Simulation summary

Hg3SSe2 [I-4m2] by DFT (PBEsol) → formation energy -0.19 eV/atom
Na2CoRuO4 [C2/m], +1.6% biaxial strain in the (100) plane by DFT (PBE) → volume 11.1 Å³/atom
Ru2SnSeS2 [Pc], +2% biaxial strain in the (010) plane, other dimensions held by DFT (PBE) → mean distance to the nearest neighbour 2.401 Å, shortest distance from Ru to its first shell of neighbours 2.274 Å, longest distance from Ru to its first shell of neighbours 2.834 Å
In1 N3 Sc2 [Immm, orthorhombic] by DFT-LDA (remark: doubtful: it includes the strain energy of another functional's geometry) → formation energy -1.47 eV/atom
Hf1 Mo1 Se4 [P$\bar{3}$m1, trigonal] by vdW-DF-C09 (remark: doubtful: it includes the strain energy of another functional's geometry) → formation energy -0.87 eV/atom
C1 Si3 [P3m1, trigonal], under biaxial strain of +1% in the (0001) plane, other dimensions fixed by DFT-LDA → density of states within about 0.2 eV of the Fermi level 0.166 states/eV per atom
Co1 Fe1 [P$\bar{6}$m2, hexagonal] by DFT (PBEsol) (remark: doubtful) → volume 9.8 Å³/atom; vs experimental value: Co1 Fe1 (Pm-3m): volume = 11.66 Å³/atom (diffraction)
In5ScN6 [Cm] by PET-MAD-S 1.6 (machine-learned potential) → lowest optical phonon at the zone centre (negative if imaginary) 84.45 cm⁻¹
Nb4 S5 Se3 [P3m1, trigonal], under biaxial strain of +3% in the (0001) plane, other dimensions fixed by r2SCAN+D3(BJ) → mean distance to the nearest neighbour 2.539 Å, shortest distance from Nb to its first shell of neighbours 2.488 Å, longest distance from Nb to its first shell of neighbours 2.625 Å
Co1 Ni1 Si1 [F$\bar{4}$3m, cubic] by DFT (PBE) (remark: doubtful) → bulk modulus 152 GPa
S4 Se4 Sn3 Ti1 [C2/m, monoclinic], +1% (010) biaxial strain by DFT (r2SCAN) → energy relative to the unstrained cell 1.226 meV/atom, mean in-plane stress, positive in tension 0.865 GPa
cubic BaSnO3 [Pm-3m] by revPBE → shear modulus (Hill average) 86.29 GPa, Young's modulus (Hill average) 207.3 GPa, elastic constant C11 233.2 GPa, elastic constant C12 57.01 GPa, elastic constant C44 85.10 GPa, Poisson's ratio (Hill average) 0.201; vs experimental value: shear modulus = 99.9 GPa (polycrystal, 95% dense, ultrasonic pulse-echo), Young's modulus = 244 GPa (powder, ultrasonic pulse-echo), Poisson's ratio = 0.22 (cubic, ceramic, 298 K, about 95% dense, derived from measured E and G)